Calculated properties

Bi2Se5 in Fdd2
functional: hybrid DFT (HSE06)
calculated band gap: 1.01 eV

Rb2NaCdF6 in Fm-3m
functional: hybrid DFT (HSE06)
remark: doubtful: the average over energy may be far from the value at the Fermi level itself, and can even change the other way
density of states within about 0.2 eV of the Fermi level: 0.796 states/eV per atom

Na<sub>2</sub>LiGaI<sub>4</sub> in I4/mmm
functional: DFT (PBEsol)
volume: 31.3 Å³/atom

Mg<sub>3</sub>Ge<sub>2</sub>CN<sub>6</sub> in C2/m
functional: r2SCAN50
calculated band gap: 5.45 eV

zinc-blende BP in F-43m
functional: RPA@r2SCAN
formation energy: -0.52 eV/atom
measured: formation enthalpy -29 kcal/mol (cubic, 295 K, from violet phosphorus)

Ba2LaNbO6 in C2/m, -1% uniaxial strain along [010]
functional: vdW-DF-C09
energy relative to the unstrained cell: 0.741 meV/atom
uniaxial stress, positive in tension: -1.491 GPa

Hf<sub>2</sub>ZrS<sub>4</sub>Se<sub>2</sub> in P3m1
functional: HISS
calculated smallest direct gap: 2.465 eV

Mg<sub>2</sub>LaHgP<sub>3</sub> in P6<sub>3</sub>/mmc
functional: DFT (PBEsol)
shear modulus (Hill average): 29.78 GPa
Young's modulus (Hill average): 77.35 GPa
elastic constant C11: 124.4 GPa
elastic constant C12: 50.91 GPa
elastic constant C13: 32.43 GPa
elastic constant C33: 102.7 GPa

As<sub>2</sub>S<sub>3</sub> in Pnma
functional: r2SCAN+D3(BJ)
volume: 21.9 Å³/atom
measured: As2S3 (P21/c): volume 23.38 Å³/atom (diffraction)

MgInBr<sub>2</sub>Cl in P4/mmm
functional: DFT (r2SCAN)
volume: 27.8 Å³/atom

InB<sub>3</sub>Sb<sub>4</sub> in Cm
functional: HISS
remark: doubtful
calculated band gap: 0.26 eV

Pb2CdS3 in Immm, +3% biaxial strain in the (001) plane
functional: DFT (r2SCAN)
remark: without LO-TO splitting
highest zone-center phonon: 230 cm-1